Simulation summary

MgBaS2O8 in R-3, vanadium incorporated on the S sublattice, x_V = 16.7% by rMS-RPBEl -> total spin moment ms of the cell 1 μB, largest local spin magnetic moment μ_spin 0.609 μB
diindium selenide in P63/mmc, (0001) facet, t_film = 11.3 Å by r2SCAN-L (remark: doubtful: the gap is so narrow that the bands may be crossed or inverted) -> calculated Eg^dir 0.819 eV
copper cadmium germanium sulfide in I-42m by PBEsol -> volume per atom 19.5 A^3/atom; vs experiment: Cu2CdGeS4 (Pmn21): volume 19.85 Å³/atom (diffraction)
CoNi3 in R-3m, (11-20) surface, 7.3 Å film by EAM (force field) -> surface energy σ 2.11 J m⁻²
MnBaP in P4/nmm by HSE06 -> density of states within about 0.2 eV of the Fermi energy 0.410 states/eV per atom, spin polarization P close to the Fermi level -30.18 %, largest local spin magnetic moment μ_spin 2.455 μB
Al2Si2O7 in C2/m, (010) facet, t_film = 8.1 Å by MACE-MPA-0+D3(BJ) (machine-learned potential) -> surface energy σ 1.40 J m⁻²
tetragonal strontium titanium trioxide, Rh incorporated on the Sr sublattice, sublattice concentration 1/8 by HSE06 -> calculated widest band gap in the vicinity of the Fermi level 2.787 eV, calculated highest occupied to lowest unoccupied eigenvalue gap 2.787 eV, total spin moment ms of the cell 3 μB, largest local spin magnetic moment μ_spin 2.374 μB; vs experiment: undoped SrTiO3 (perovskite, I4/mcm): band gap 3.26 eV (single crystal, 3 K, optical absorption)
AuMnLa2N in P4/mmm, neutral vacancy on the N sublattice, 30-atom supercell, elemental reference states by SevenNet-0 (machine-learned potential) -> formation energy E_f 2.79 eV
Sb2CrS6 in C2/m by PBEsol+DMFT -> calculated band-gap energy 0.00 eV
PtCa2O4 in Pbam by PBEsol -> E_form -2.07 eV/atom
Mo5Ta3 in Im-3m by PBEsol -> polycrystalline Poisson's ratio ν (Hill average) 0.326, longitudinal acoustic velocity (polycrystalline average) 5.438 km s⁻¹, polycrystalline shear wave velocity 2.764 km s⁻¹, Debye temperature derived from elastic moduli 365.6 K
Cu5Au3 in Cmmm by PBEsol -> density of states within about 0.4 eV of the Fermi energy 0.277 states/eV per atom
ZrPd4Al3 in R-3m, Hf substituting for Zr, 1 in 4 by HSE06 -> density of states within about 0.4 eV of the Fermi energy 0.376 states/eV per atom
AuSr2Ge3 in Fmmm, neutral vacancy on the Sr sublattice (next to 4 Au and 8 Ge), 24 atoms per supercell by optB88-vdW -> density of states within about 0.4 eV of the Fermi energy 0.331 states/eV per atom
AlPt3 in I4/mcm, Cu incorporated on the Al sublattice, sublattice concentration 1/8 by PBEsol -> density of states within about 0.4 eV of the Fermi energy 0.647 states/eV per atom
NiSe2V2O10 in P-1, neutral Ni-on-Se antisite, 30 atoms per supercell by PBEsol -> calculated highest occupied to lowest unoccupied eigenvalue gap 0.023 eV
Ru3TiSc2Si3 in Cm by HSE06 -> density of states within about 0.4 eV of the Fermi energy 0.266 states/eV per atom
discandium trisulfide in C2/c, (010) facet, t_film = 5.4 Å by r2SCAN+D3(BJ) -> calculated band-gap energy 2.13 eV; vs experiment: bulk Sc2S3 (Fddd): band gap 2.8 eV
Rh9TaPu2 in P-3m1 by WC (remark: doubtful: it includes the strain energy of another functional's geometry) -> mixing energy relative to PuRh3 and TaRh3 in the Pm-3m structure 15.07 meV atom⁻¹
Ru6V5Si in Cmmm, neutral vacancy on the vanadium sublattice (next to 8 Ru), 36-atom supercell, elemental reference states by PBEsol -> formation energy E_f 1.60 eV
Zr3Pd4 in R-3, Cu substituting for Pd (site 2 of 3), 1 in 16 by r2SCAN -> density of states within about 0.4 eV of the Fermi energy 0.699 states/eV per atom
TaHfN in P4/nmm by PBEsol -> density of states within about 0.2 eV of the Fermi energy 0.487 states/eV per atom, Hill shear modulus 111.8 GPa, isotropic Young's modulus in the Voigt–Reuss–Hill (VRH) scheme 290.3 GPa, elastic tensor component C11 331.5 GPa, elastic tensor component C12 187.5 GPa, elastic tensor component C13 170.8 GPa
SrCa2Ir in Cmcm, neutral Ir vacancy, 24-atom cell, from the pure elements by PBEsol -> formation energy E_f 0.99 eV
VMo3S4Te4 in Imm2, neutral vacancy on the S sublattice (next to 2 Mo and 1 V), 24-atom supercell, elemental reference states by r2SCAN+rVV10 -> formation energy E_f 2.89 eV
In2Pt, (101)-oriented slab, ≈11 Å thick, In → Al substitution at the outermost In sites by HSE12 -> work function 4.46 eV
In2Y6C in Fm-3m, Si incorporated on the C sublattice, sublattice concentration 1/4 by r2SCAN -> substitutional energy 1.81 eV
Ta2Mn3Si in P63/mmc by PBEsol -> density of states within about 0.4 eV of the Fermi energy 0.970 states/eV per atom, spin polarization P close to the Fermi level 47.26 %, Hill shear modulus 123.3 GPa, isotropic Young's modulus in the Voigt–Reuss–Hill (VRH) scheme 318.8 GPa, elastic tensor component C11 422.8 GPa, elastic tensor component C12 191.1 GPa
AlCu2IrSc4 in R-3m by GAM -> density of states within about 0.4 eV of the Fermi energy 0.686 states/eV per atom
Bi2Se2Te, P incorporated on the Se sublattice (6-fold site) in a sheet, sublattice concentration 1/14 by HSE06 (remark: doubtful) -> CBM depth below vacuum 5.47 eV
SnAgScS3 in Cmcm by r2SCAN -> electron band mass 0.41 m₀
ZnZr2Si in Amm2, (010) facet, t_film = 9.5 Å by r2SCAN -> ⟨dNN⟩ 2.594 Å, height difference between the highest and lowest nuclei in the film 7.783 Å, shortest interatomic distance 2.433 Å
Bi2Se3O10 in C2/c, P incorporated on the Se sublattice (3-fold site), sublattice concentration 1/6 by TASK (remark: doubtful) -> calculated widest band gap in the vicinity of the Fermi level 2.048 eV